MnO₅Sr₄ [P1̄, no. 2]
functional: r2SCAN+U
D_calc: 4.71 g/cm³
ΔE vs. competing phases: 112 meV per atom

Li3N-type NNa₃
functional: derived from r2SCAN and from the RPA on formation and cohesion (on PBE's orbitals)
RPA correction to the formation energy: 0.00 eV/atom

Cl₂Te₃ [P2₁/c, no. 14]
functional: HSE06
calculated minimum direct band gap: 1.98 eV
lab value: band gap = 1.52 eV

Ga₄LiTi₃ [P4̄m2, no. 115]
functional: r2SCAN
calculated bandgap: 0.0 eV

Br₃Fe [P1, no. 1]
functional: PBE
D_calc: 3.11 g/cm³
ΔE vs. competing phases: 28 meV per atom
cohesive energy per atom: 2.72 eV/atom
lab value: Br3Fe (R-3): cohesive energy = 2.64 eV per atom (heats of formation); Br3Fe (phase not stated): density = 4.5 g/cm³ (298 K, hexagonal crystals)

CaFeO₅Si [C2/c, no. 15]
functional: r2SCAN
largest atomic magnetic moment: 2.98 μ_B
magnetization: 0.00 T
magnetic energy difference ΔE = E_other − E_FM (lowest-energy other order): -43.5 meV per magnetic atom

KO₈S₂Y [P3̄m1, no. 164]
functional: HSE06
calculated bandgap: 7.1 eV

perovskite FeTiO3 [Pnma]
functional: r2SCAN+U
formation enthalpy: -2.5 eV/atom
lab value: FeTiO3 (ilmenite, R-3): formation enthalpy = -288.5 kcal/mol

ISbSe [C2/m, no. 12]
functional: diffusion Monte Carlo on cohesion (with LDA's fixed nodes, against r2SCAN+rVV10)
DMC correction to the cohesive energy: -0.21 eV/atom

inverse perovskite Ce₃InN
functional: PBE
largest atomic magnetic moment: 0.65 μ_B
magnetization: 0.23 T
magnitude of the spin polarisation of the Fermi-level density of states: 25 %
magnetic energy difference ΔE = E_other − E_FM (lowest-energy other order): 25 meV per magnetic atom

As₂BMoO₉ [P4cc, no. 103]
functional: r2SCAN+U
D_calc: 4.17 g/cm³
ΔE vs. competing phases: -15 meV per atom

Cs2FeAuF6 [Fm-3m]
functional: r2SCAN
magnetic moment: 0.0 μB per atom

orthorhombic AlFeO₃
functional: r2SCAN+U
shear modulus G: 91.1 GPa
Young's modulus of elasticity: 237 GPa

CoO₃V [Cmcm, no. 63]
functional: r2SCAN+U
mean atomic volume: 14 A^3/atom

Be₄HfNb [F4̄3m, no. 216]
functional: r2SCAN
formation enthalpy: -0.2 eV/atom

NiCr2O6 [P42/mnm]
functional: r2SCAN+U
formation enthalpy: -1.6 eV/atom

CaGeP₂ [I4̄2d, no. 122]
functional: HSE06
formation enthalpy: -0.6 eV/atom

Cs₂NaO₄Ru [P1̄, no. 2]
functional: PBE
mean atomic volume: 21 A^3/atom

LiMgPdRh [F4̄3m, no. 216]
functional: PBE
magnetic moment: 0.0 μB per atom

Cu₃I₃PdTe₂ [P3m1, no. 156]
functional: r2SCAN+rVV10
mean atomic volume: 27 A^3/atom

FeO₆Ta₂ [R3, no. 146]
functional: PBE
mean atomic volume: 13 A^3/atom
lab value: FeO6Ta2 (P42/mnm): volume = 11.58 Å³/atom (diffraction)

O₆WY₂ [Cm, no. 8]
functional: r2SCAN
mean atomic volume: 12 A^3/atom
lab value: O6WY2 (P212121): volume = 12.98 Å³/atom (diffraction)

CoFe₃Li₂O₆ [C2, no. 5]
functional: r2SCAN+U
mean atomic volume: 9 A^3/atom

RbBO2 [Cmc21]
functional: r2SCAN+rVV10
formation enthalpy: -2.4 eV/atom
lab value: RbBO2 (R-3c): formation enthalpy = -971 kJ/mol (298 K)

AsI₂Th₂ [R3̄m, no. 166]
functional: r2SCAN+rVV10
D_calc: 7.78 g/cm³
cohesive energy per atom: 5.19 eV/atom
total density of states (TDOS) at E_F: 0.471 per eV per atom

Cu₇Pd₉ [Pm3̄m, no. 221]
functional: r2SCAN
Cu d-band centre (occupied states only): -2.00 eV

GaGdZn [P6̄m2, no. 187]
functional: PBE
D_calc: 7.76 g/cm³
ΔE vs. competing phases: 25 meV per atom
cohesive energy per atom: 3.03 eV/atom
total density of states (TDOS) at E_F: 0.56 per eV per atom

TaCo3B2 [R-3m]
functional: PBE
magnetic moment: 0.0 μB per atom

Cl₆NiRb₂ [Fm3̄m, no. 225]
functional: r2SCAN
magnetic moment: 0.0 μB per atom

Fe11O16 [C2]
functional: r2SCAN+U
largest atomic magnetic moment: 3.99 μ_B

Ba₂O₆PoTi [R3̄, no. 148]
functional: an optimally tuned hybrid (PBE-based, with a spin-orbit correction)
min. direct gap minus E_g (optimally tuned hybrid DFT): 0.00 eV

FO₂Os [C2, no. 5]
functional: r2SCAN+rVV10
magnetic moment: 0.0 μB per atom